Calculated properties

Q: What does PET-MAD-S 1.6 (machine-learned potential) give for NbP [I41md] (remark: without LO-TO splitting)?
A: The top zone-centre optical mode is 359 1/cm.
As measured, NbP (I41md) has a highest zone-centre phonon of 391 cm⁻¹ (single crystal, Raman at room temperature).

Q: What does DFT (PBEsol) give for Sr4Te3Se [Pm-3m] (on the lattice of Ca4Te3Se)?
A: The bulk modulus B is 68 GPa.

Q: What does SevenNet-l3i5 (machine-learned potential) give for MgCd₂O₃ [P3m1, trigonal] (at 16 GPa)?
A: The mean atomic volume is 13.6 Å³ per atom.

Task: estimate the PET-MAD-S 1.6 (machine-learned potential) result for 2H delafossite CuAlO₂.
Answer: bulk modulus B 178 GPa
When CuAlO2 (R-3m) is measured, the bulk modulus is 200 GPa (high-pressure X-ray diffraction).